Simulation summary

Compound	Space group	Case	Functional	Remark	Volume [Å³/atom]	measured
trigonal SrAlGeH	P3m1	-	LDA	-	18.2	-
orthorhombic Ag$_2$Se	Cmce	-	PBE	doubtful: it relaxed to a cell whose proportions differ from the given one's by over 8%	21.3	Ag2Se (P212121): volume 19.86 Å³/atom (290 K, diffraction)
orthorhombic SiC$_3$	Pmm2	under 4 GPa	PBE+D3(BJ)	-	10.7	-
trigonal SiGe$_3$	P3m1	-	PBEsol	-	22.1	-
orthorhombic Ta$_{10}$Ge$_3$Si$_3$	Fmm2	+3% [001] uniaxial strain	LAK	-	16.9	-
Ag3In2Sn	P4/mmm	+0.75% uniaxial strain along [100]	MACE-MPA-0 (machine-learned potential)	-	21.7	-
orthorhombic Zn$_3$PBi	Pmmm	under 16 GPa	PET-OMAD-S (machine-learned potential)	-	17.2	-
trigonal PbGe$_2$Te$_3$	P$\bar{3}$m1	-	PET-MAD-S 1.6 (machine-learned potential)	-	29.4	-